DFT results

Mn2 O8 V3 (C2/m, #12)
functional: r2SCAN+U
bulk modulus B: 149 GPa

rock-salt SrO (Fm-3m)
functional: DFT (r2SCAN)
bulk modulus B: 94 GPa
experimental value: bulk modulus = 91 GPa (powder, high-pressure X-ray diffraction)

As1 Sb3 Zr5 (P63/mcm, #193)
functional: DFT (r2SCAN)
bulk modulus B: 118 GPa

Ca2 Ge3 Ni4 P1 (P4mm, #99)
functional: DFT (r2SCAN)
bulk modulus B: 102 GPa

Cl2 Cu2 Te1 (P-1, #2)
functional: r2SCAN+rVV10
bulk modulus B: 32 GPa

Mg7CrO2(O2)7 (P1)
functional: DFT (r2SCAN)
bulk modulus B: 146 GPa

Nb3 Se2 (P-3m1, #164)
functional: r2SCAN+D4
bulk modulus B: 64 GPa

C1 Zr2 (P-3m1, #164)
functional: DFT (PBEsol)
bulk modulus B: 121 GPa

Cr2GaC MAX phase, spin polarisation off
functional: DFT (r2SCAN)
bulk modulus B: 205 GPa
experimental value: Cr2GaC (MAX phase, P63/mmc): bulk modulus = 188 GPa

B1 PbSe
functional: r2SCAN+rVV10
bulk modulus B: 55 GPa
experimental value: bulk modulus = 47.7 GPa (cubic, from single-crystal elastic constants)

Cd3 Hg8 Ru1 Te12 (P1, #1)
functional: r2SCAN+rVV10
bulk modulus B: 43 GPa

Pt7 Si4 Y3 (C2/m, #12)
functional: DFT (r2SCAN)
bulk modulus B: 164 GPa

Ruddlesden-Popper Ca3Ti2O7
functional: r2SCAN+rVV10
bulk modulus B: 164 GPa

Cu2 Er1 Sc1 Te4 (P3m1, #156)
functional: r2SCAN+rVV10
bulk modulus B: 61 GPa

N1 Nb1 (Fm-3m, #225)
functional: DFT (r2SCAN)
bulk modulus B: 325 GPa
experimental value: bulk modulus = 348 GPa

Nb1 O4 Ru1 (Cmmm, #65)
functional: DFT (r2SCAN)
bulk modulus B: 248 GPa

As2 Cd1 Cu1 La1 (P3m1, #156)
functional: r2SCAN+rVV10
bulk modulus B: 64 GPa

PbSb2O6-type SrSb2O6 (P-31m)
functional: DFT (r2SCAN)
bulk modulus B: 102 GPa

TiCo7 (Fm-3m)
functional: DFT (r2SCAN)
bulk modulus B: 192 GPa

Ag2 F6 Pt1 (R-3, #148)
functional: r2SCAN+D4
bulk modulus B: 39 GPa

Cu2CdGeSe2S2 (C2)
functional: DFT (r2SCAN)
bulk modulus B: 70 GPa

Au8 Cu4 Sr1 (I4/mmm, #139)
functional: DFT (r2SCAN)
bulk modulus B: 125 GPa

Au2 Ca1 Si1 (Cmcm, #63)
functional: DFT (r2SCAN)
bulk modulus B: 88 GPa

Ag1 Ba8 C8 F16 O24 Zn7 (P-6, #174)
functional: DFT (r2SCAN)
bulk modulus B: 70 GPa